Compound; Space group; Theory; K0 [GPa]; measured
C1 Lu2 N1; P4/mmm, #123; DFT-r2SCAN; 162; -
copper mercury titanium selenide (Cu2HgTiSe4); P-42m, #111; DFT-r2SCAN; 32; -
Cs2BiSb; P212121; r2SCAN+rVV10; 13; -
O12 Sb4 Ti3; I-43d, #220; DFT-r2SCAN; 28; -
zinc beryllium oxide (ZnBe15O16); P3m1, #156; DFT-r2SCAN; 217; -
tin oxide (Sn5O9); P2/m, #10; DFT-r2SCAN; 124; -
Sr(IO3)2; P21; r2SCAN+rVV10; 40; -
calcium telluride (CaTe2); Pa-3, #205; DFT-r2SCAN; 32; -
cerium titanium oxide (CeTiO4); I4_1/amd, #141; r2SCAN+U; 160; -
Tl6UO12; R-3; DFT-r2SCAN; 133; -
Zr2TlC (zirconium thallium carbide); R-3m, #166; DFT-r2SCAN; 125; -
Ca3Rh5In intermetallic; P-3m1, #164; DFT-r2SCAN; 120; -
AlOF (aluminum oxyfluoride); Cmcm, #63; DFT-r2SCAN; 122; -
Cs5InPb8 intermetallic; R-3m, #166; r2SCAN+rVV10; 14; -
vanadium tungsten silicide (V5WSi2); Pmn2_1, #31; DFT-r2SCAN; 221; -
Br3 Li6 Se4 V1; R3, #146; DFT-r2SCAN; 24; -
TiCo4Be3 intermetallic; P4/mmm, #123; DFT-PBEsol; 211; -
fcc copper; -; DFT-r2SCAN; 163; bulk modulus 140 GPa (293 K, soft)
calcium yttrium carbide (Ca3Y2C10); C2/m, #12; DFT-r2SCAN; 82; -
lanthanum copper oxide (La2Cu2O5); Pbam, #55; DFT-r2SCAN; 136; -
As3 Ir1 Si3; P2_1, #4; DFT-r2SCAN; 115; -
Be1 Ge1 P2 Se2 Zn2; P-4m2, #115; DFT-r2SCAN; 78; -
Al4O3(AsO4)2; R32; r2SCAN+D4; 111; -
Li2Si3O7 (lithium trisilicate); Cmc2_1, #36; DFT-r2SCAN; 65; -
terbium iron arsenide (TbFe4As3); C2/m, #12; DFT-r2SCAN; 90; -
B5 C10 N5 Na1; Cm, #8; DFT-r2SCAN; 131; -
sodium scandium sulfide (NaSc3S4); R-3m, #166; r2SCAN+rVV10; 77; -
ordered In0.25Ga0.75As; Pmn2_1, #31; DFT-r2SCAN; 68; -
Al2 Cd1 N4 Si1; Pc, #7; r2SCAN+rVV10; 202; -
BN (boron nitride); P6_3/mmc, #194; DFT-r2SCAN; 130; bulk modulus 25.6 GPa (hexagonal layered, AA' stacking)
H16 N4 Nb1 O12 W3; I-4m2, #119; DFT-r2SCAN; 212; -
cesium samarium rhenium nitride (Cs2SmReN4); Pmn2_1, #31; DFT-r2SCAN; 54; -